Calculated properties

## CaH2 (Fm-3m)
r²SCAN+D3(BJ) results
formation energy: -0.67 eV per atom
experimental value: CaH2 (Pnma): formation enthalpy = -181 kJ/mol

## cubic BaTiO3 (Pm-3m)
PBE results
mean electron effective mass: 0.64 electron masses
experimental value: BaTiO3 (phase not stated): electron mass = 10 m_e (smallest effective mass, slightly oxygen-deficient)

## ordered ZnTe0.5S0.5 (Cm)
HSE06@PBE results
theoretical band gap: 1.77 eV
experimental value: ZnTe0.5S0.5 (alloy): band gap = 2.36 eV

## CdMgO4Zn2 (P3m1), 3:3 superlattice
SevenNet-0 (machine-learned potential) results
formation energy: -1.63 eV per atom

## Janus SSeSn (P3m1)
PBEsol+D3(BJ) results
theoretical band gap: 0.50 eV
experimental value: SSeSn (alloy, P-3m1): band gap = 1.59 eV (nanostructure, diffuse reflectance)

## Pd4SnPbGe2 (P21), 2 + 2 superlattice
r2SCAN results
mean distance from Sn to its 8 nearest neighbours: 2.884 Å
mean distance from Pb to its 8 nearest neighbours: 2.942 Å

## Hg2MgSe3 (C2)
MACE-MPA-0 (machine-learned potential) results
remark: doubtful: it relaxed to a cell whose proportions differ from the given one's by over 8%
shear modulus (Hill average): 9.10 GPa
Young's modulus (Hill average): 23.21 GPa
highest zone-centre vibration of the computed cell: 266.8 cm⁻¹

## Cr2S2Se, sheet
LDA (VWN) results
remark: doubtful: the cells may be in different spin or electronic states, so their differences needn't come from the stated change
net magnetic moment: 0.96 μB per atom